Calculated properties

crystal & symmetry & case & experiment & functional & result \\
\hline
hexagonal TiAs & P6$_{3}$/mmc, hexagonal & - & - & r2SCAN meta-GGA & ρ 5.90 g/cm³; E$_{hull}$ (compound itself excluded from the hull) -156 meV/atom; cohesive energy per atom 4.84 eV per atom; Fermi-level density of states 0.47 per eV per atom \\
hexagonal NiNa$_{2}$P & P6$_{3}$/mmc, hexagonal & - & - & r2SCAN meta-GGA & net magnetization 0.00 μ_B/atom \\
Li3VO4 & Pmn21 & - & - & at 0 K, r2SCAN & largest linear electro-optic coefficient at constant strain 0.63 pm/V; clamped n³r along the optimal direction 3.4 pm/V; maximum clamped n³r/ε (ε along the applied field) 0.53 pm/V \\
orthorhombic TlPdCsAs$_{2}$ & Cmcm, orthorhombic & - & - & r2SCAN+rVV10 & Debye sound velocity 1.21 km s⁻¹; highest acoustic velocity v$_{max}$ over all propagation directions 2.65 km s⁻¹; minimum acoustic velocity v$_{min}$ over all propagation directions 0.71 km s⁻¹; polycrystalline acoustic impedance 15.7 MRayl; minimum lattice thermal conductivity at 300 K (Cahill model) 0.26 W/m-K \\
baddeleyite-type ScOF & - & - & - & HSE06 hybrid DFT & calculated minimum direct band gap 6.53 eV \\
LiYSb2 & P4/nmm & - & - & r2SCAN meta-GGA & net magnetization 0.00 μ_B/atom \\
L12 Zn$_{3}$Ti & - & - & - & r2SCAN meta-GGA & net magnetization 0.00 μ_B/atom \\
hexagonal ReNaN$_{2}$ & P$\bar{6}$m2, hexagonal & temperature: 300 & - & Boltzmann equation in PET-MAD (on a structure that the potential relaxed and DFT didn't) & MFP below which phonons contribute 50% of κ$_{lat}$ at 300 K (ML potential, BTE) 101.4 nm \\
orthorhombic Be$_{2}$Rb$_{2}$Si$_{2}$O$_{7}$ & Pnn2, orthorhombic & - & - & HSE06 hybrid DFT & calculated band gap 6.23 eV \\
NaLi3I4 & Pca21 & - & - & r2SCAN+rVV10 & lowest optical phonon frequency ω$_{opt}$(Γ) 18 cm^-1; highest zone-centre vibrational frequency including the LO shift 336 cm^-1 \\
Ge2Sb2Te5 & P3m1 & - & - & r2SCAN+D4 & minimum splitting between the top two valence bands near the VBM 0.41 eV; hole effective mass in the lightest direction 0.29 m_e; m$_{h}$* along the heaviest direction 1.52 m_e; splitting between the top two valence bands at the VBM 0.91 eV; electron Fermi surface complexity factor 19.4 \\
tetragonal InLaGeO & P4/nmm, tetragonal & - & - & HSE06 hybrid DFT & calculated band gap 0.00 eV \\
orthorhombic PbBr$_{2}$ & Pnnm, orthorhombic & - & PbBr2 (Pnma): band gap = 4.1 eV (8 K, two-photon excitation spectroscopy) & HSE06 hybrid DFT & calculated band gap 3.30 eV \\
orthorhombic Ag$_{2}$Sr$_{3}$O$_{6}$ & Pmmm, orthorhombic & - & - & r2SCAN meta-GGA & average volume per atom 15.6 Å3/atom \\
orthorhombic SnRbCl$_{2}$F & Cmcm, orthorhombic & - & - & r2SCAN+rVV10 & formation energy -1.97 eV per atom \\
YCu4Zn & P-6m2 & - & - & PBE, from the Fermi surface & mean plasma frequency 5.75 eV \\
Y2CoAlO6 & R-3 & - & - & PET-OMAD, Reuss's bound at 300 K, on a structure that the potential relaxed and DFT didn't & K$_{R}$ (300 K, MLIP) 191.9 GPa \\
tetragonal CuLaSi$_{3}$ & I4mm, tetragonal & - & - & r2SCAN+rVV10 & formation energy -0.44 eV per atom \\
Ho2Ag3Cd2Al & R-3m & - & - & r2SCAN meta-GGA & average volume per atom 20.3 Å3/atom \\
KSbTe & P4/nmm & - & - & r2SCAN+rVV10 & formation energy -0.46 eV per atom \\
monoclinic LiCsO & P2$_{1}$/c, monoclinic & - & - & r2SCAN+rVV10 & formation energy -1.58 eV per atom \\
hexagonal Al$_{2}$Pd$_{3}$Ba & P6/mmm, hexagonal & - & - & r2SCAN meta-GGA & net magnetization 0.00 μ_B/atom \\
NbO2(ClO2) & P21 & - & - & DFT (PBEsol) & formation energy -1.44 eV per atom \\
LiBa2Au & Amm2 & - & - & r2SCAN meta-GGA & formation energy -0.39 eV per atom \\